α-NaS [P-62m] (+1.6% biaxial strain in the (0001) plane) was studied in DFT-PBE, where its atomic volume equals 23.5 A^3/atom. As measured, unstrained NaS (R-3m) has a volume of 26.23 Å³/atom (diffraction).
Within DFT-PBEsol, NiAs-type MgTe (-1% biaxial strain in the (10-10) plane) is found to have an atomic volume of 25.5 A^3/atom. Measurements on unstrained MgTe (P63mc) find a volume of 33.00 Å³/atom (diffraction).
Within PET-OMat-S (machine-learned potential), Ca2TiCrO6 [P4/mmm] is found to have an atomic volume of 11.4 A^3/atom.
Ba2SbTaO6 [P4/mmm] was studied in DFT-PBEsol, where its atomic volume equals 14.9 A^3/atom.
anatase TiO2 [I41/amd] (+2.4% biaxial strain in the (001) plane) was studied in PET-OMAD-S (machine-learned potential), where its atomic volume equals 11.5 A^3/atom. Experimentally, unstrained TiO2 (I41/amd) has a volume of 11.17 Å³/atom (diffraction).
GeSnO3 [Amm2] (at 7.5 GPa) was studied in AM05, where its atomic volume equals 12.9 A^3/atom.
MoWO4 [Cmmm] was studied in DFT-PBEsol, where its atomic volume equals 10.9 A^3/atom.
LiBr [P63/mmc] was studied in PBE+D2, where its atomic volume equals 19.6 A^3/atom. Experiment gives LiBr (Fm-3m) a volume of 20.81 Å³/atom (diffraction).
PtNi3Ge2Si2 [Pm] (-1% biaxial strain in the (001) plane) was studied in DFT-PBE, where its atomic volume equals 13.7 A^3/atom.
WSi2 [P6/mmm] was studied in DFT-r2SCAN, where its atomic volume equals 13.7 A^3/atom. As measured, WSi2 (I4/mmm) has a volume of 13.48 Å³/atom (diffraction).
Within DFT-PBE, CaMgTa2N4 [I-4m2] (-2.25% biaxial strain in the (001) plane) is found to have an atomic volume of 10.8 A^3/atom.
Within DFT-PBE, zinc-blende GaN [F-43m] is found to have an atomic volume of 11.8 A^3/atom. When GaN (P63mc) is measured, the volume is 11.52 Å³/atom (diffraction).
Within DFT (LDA), β-MgCl2 (+0.5% biaxial strain in the (0001) plane) is found to have an atomic volume of 20.9 A^3/atom. When unstrained MgCl2 (P-3m1) is measured, the volume is 22.68 Å³/atom (diffraction).
Within PET-OMat-S (machine-learned potential), HfIrGe2Si2 [C2] (at 5 GPa) is found to have an atomic volume of 15.3 A^3/atom.
Within DFT-PBEsol, Cu6GaPb [Pmm2] is found to have an atomic volume of 13.5 A^3/atom.
NiRu [R-3m] was studied in DFT-PBEsol, where its atomic volume equals 12.0 A^3/atom.
t-LaNbO4 (+1.5% biaxial strain in the (001) plane) was studied in PET-MAD-S 1.6+D3(BJ) (machine-learned potential), where its atomic volume equals 14.2 A^3/atom. Experiment gives unstrained LaNbO4 (C2/c) a volume of 13.85 Å³/atom (diffraction).
LaCoAs3 [C2/m] was studied in DFT-PBEsol, where its atomic volume equals 23.3 A^3/atom.
FeCoPtNi [Pmmm] (+0.8% uniaxial strain along [001]) was studied in DFT-PBEsol, where its atomic volume equals 11.9 A^3/atom.
Within DFT-PBE, rock-salt LaTe is found to have an atomic volume of 34.1 A^3/atom. In the lab, it shows a volume of 33.22 Å³/atom (diffraction).
Within DFT-PBE, AsCuS2 [P3m1] is found to have an atomic volume of 18.6 A^3/atom.
SiSn [P-3m1] was studied in RPBE, where its atomic volume equals 28.5 A^3/atom.
Y3TlZnP4 [P-43m] (at 2 GPa) was studied in DFT (LDA), where its atomic volume equals 27.0 A^3/atom.
CoAuSn2 [P-3m1] was studied in DFT-PBE, where its atomic volume equals 20.3 A^3/atom.
YScO3 [P3m1] (at 4.5 GPa) was studied in MACE-MPA-0 (machine-learned potential), where its atomic volume equals 12.3 A^3/atom.
Ga2B2N3P [Pmm2] was studied in rev-vdW-DF2, where its atomic volume equals 13.6 A^3/atom.
Within optB86b-vdW, CdCuO2 [R3m] (+1% uniaxial strain along [0001]) is found to have an atomic volume of 13.8 A^3/atom.
Within SevenNet-0 (machine-learned potential), RbAgIn2Br8 [P-1] (at 2 GPa) is found to have an atomic volume of 30.4 A^3/atom.
Within DFT-r2SCAN, WMoO6 [Fm-3m] (+2.4% biaxial strain in the (001) plane) is found to have an atomic volume of 14.3 A^3/atom.
Al2PAs [P3m1] (-1% biaxial strain in the (0001) plane) was studied in DFT (LDA), where its atomic volume equals 20.8 A^3/atom.
KBiO2 [R-3m] was studied in PBE+D4, where its atomic volume equals 17.7 A^3/atom. In the lab, KBiO2 (C2/c) shows a volume of 18.92 Å³/atom (diffraction).
FePS3 [C2/m] (-1.2% biaxial strain in the (001) plane) was studied in rev-vdW-DF2 (remark: not the ground state), where its atomic volume equals 18.5 A^3/atom. As measured, unstrained FePS3 (C2/m) has a volume of 19.73 Å³/atom (diffraction).